Calculated properties

crystal  symmetry  case  theory  remark  result  observed
ordered Cd$_{0.5}$Hg$_{0.5}$S$_{0.5}$Se$_{0.5}$  No. 156  +2% (0001) biaxial strain, out-of-plane dimension fixed  LDA  -  average distance from each atom to its closest neighbor 2.574 Å; min. Se–1NN distance 2.635 Å; distance from selenium to the furthest atom in its first coordination sphere 2.650 Å  -
CrFeZnAl  No. 99  -  SevenNet-0 (machine-learned potential)  -  C$_{44}$ 60.38 GPa; Poisson's ratio (Voigt–Reuss–Hill average) 0.354; longitudinal sound speed in the polycrystalline material 5.010 km/s; polycrystalline shear wave velocity 2.380 km/s; elastic-constant Debye temperature T$_{D}$ 340.8 K  -
Sn5ZnSSe5  Pm  -  PBEsol  doubtful: it includes the strain energy of another functional's geometry  E$_{form}$ -0.43 eV/atom  -
high tridymite (SiO$_{2}$)  -  biaxially strained by -2.4% in the (0001) plane  Vashishta (force field)  -  volume per atom 16.5 Å³/atom  unstrained SiO2 (P63/mmc): volume = 15.23 Å³/atom (diffraction)
VOCl  -  atomically thin sheet, isotropic in-plane strain of -2%  r2SCAN  -  largest local magnetic moment (spin contribution) 1.875 μB; total energy per atom referenced to zero strain 8.976 meV atom⁻¹; mean in-plane 2D stress (positive = tensile) -3.250 N/m  -
Pb$_{9}$TiO$_{11}$  No. 75  biaxially strained by -0.75% in the (001) plane  LDA  -  theoretical energy band gap 1.57 eV  -
CaCl2-type VO$_{2}$  No. 58  -  MACE-MPA-0 (machine-learned potential)  -  volume per atom 10.3 Å³/atom  VO2 (P21/c): volume = 9.84 Å³/atom (diffraction)
CuBiTe$_{2}$  No. 160  at 4 GPa  PBE  doubtful  cell parameter a 3.946 Å; unit cell dimension c 23.12 Å  -
SbAlP$_{2}$  No. 160  -  revPBE+D3  doubtful: it includes the strain energy of another functional's geometry  E$_{form}$ -0.08 eV/atom  -
2H-AgCoO$_{2}$  -  biaxially strained by +0.75% in the (0001) plane  PBE+U  -  total energy per atom referenced to zero strain 0.946 meV atom⁻¹; ⟨σ$_{∥}$⟩ (tension positive) 2.308 GPa  -
gamma-Ge3N4  Fd-3m  -  HSE06  -  theoretical direct band gap 3.250 eV  -
YNbO$_{4}$  No. 13  biaxially strained by +0.75% in the (010) plane  HSE06@PBE  -  theoretical direct band gap 5.721 eV  unstrained YNbO4 (monoclinic fergusonite, C2/c): band gap = 4.56 eV (powder, 300 K, diffuse reflectance)